(110)-oriented YSc2N3 surface (I4/mmm), 6.9 Å film by RPBE (remark: doubtful: the gap is so narrow that the bands may be crossed or inverted) => calculated band gap 0.13 eV
indium monoarsenide (InAs), (110) slab, about 9 Å thick, with Sb for the outermost As by r2SCAN+D3(BJ) => calculated band gap 0.85 eV
SnHfS2Se2 (P3m1) by DFT (r2SCAN) => calculated band gap 0.95 eV
(11-20)-oriented In3Ga2As5 surface (Cm), 6.3 Å film by DFT-PBEsol => calculated band gap 0.32 eV
(11-20)-oriented IrAl3 surface (P6_3/mmc), 6.4 Å film by DFT-PBEsol => calculated band gap 0.00 eV
BaZnOS (Cmcm), (100) surface, 5.9 Å film by DFT-PBEsol => calculated band gap 2.01 eV [experiment: bulk BaZnOS (Cmcm): band gap 3.9 eV (powder, diffuse reflectance)]
C2Si (P3m1) by HSE03 => calculated band gap 1.99 eV
(110)-oriented zincblende SiGe surface, 17.8 Å film, hydrogen-capped by r2SCANh => calculated band gap 1.54 eV [experiment: Si0.5Ge0.5 (alloy, amorphous): optical gap 1.43 eV (film, hydrogenated a-Si,Ge:H, about 50 at.% Ge, magnetron sputtered, Tauc plot)]
Bi2Sb2STe5 (Pm) by PBE0@PBE => calculated band gap 1.07 eV
SnHfO3 (R-3) by HSE06@PBE => calculated band gap 2.99 eV
3R-moly disulfide (R3m), free-standing 2D crystal, 4 layers by optB86b-vdW => calculated band gap 0.86 eV
Na2LiN3O6 (Imm2) by PBE+D3(BJ) => calculated band gap 2.22 eV
FeMn (P4/mmm) by DFT-PBEsol (remark: doubtful) => calculated band gap 0.00 eV
(001)-oriented Ge2Si3 surface (C2/m), 10.6 Å film, hydrogen-capped by hybrid DFT (HSE06) => calculated band gap 1.93 eV
(100)-oriented Li2AuNiO4 surface (I-4m2), 4.3 Å film by DFT-PBE => calculated band gap 0.00 eV
Ca3Ag3PSb2 (P-6) by DFT-PBEsol => calculated band gap 0.00 eV